{"formula": "InAlN2", "sg": "P-4m2", "case": "on the lattice of ScInN2", "xc": "DFT (PBE)", "remark": "without LO-TO splitting", "highest phonon wavenumber at q = 0 (without LO–TO splitting) [cm⁻¹]": 493}
{"formula": "SiGe", "sg": "P-3m1", "case": "-3% uniaxial strain along [0001]", "lab value": "Si0.5Ge0.5 (diamond-type random alloy, Fd-3m): highest zone-centre phonon = 490 cm⁻¹ (film, 300 K, Raman scattering)", "xc": "Tersoff (force field)", "remark": "without LO-TO splitting", "highest phonon wavenumber at q = 0 (without LO–TO splitting) [cm⁻¹]": 530}
{"formula": "MoW2S6", "sg": "P3m1", "xc": "GFN1-xTB (tight binding)", "remark": "doubtful: it relaxed to a cell whose proportions differ from the given one's by over 8%; without LO-TO splitting", "highest phonon wavenumber at q = 0 (without LO–TO splitting) [cm⁻¹]": 447}
{"formula": "PbSiC2", "sg": "P3m1", "case": "-1.5% biaxial strain in the (10-10) plane, other dimensions held", "xc": "PET-OMat-S (machine-learned potential)", "remark": "without LO-TO splitting", "highest phonon wavenumber at q = 0 (without LO–TO splitting) [cm⁻¹]": 805}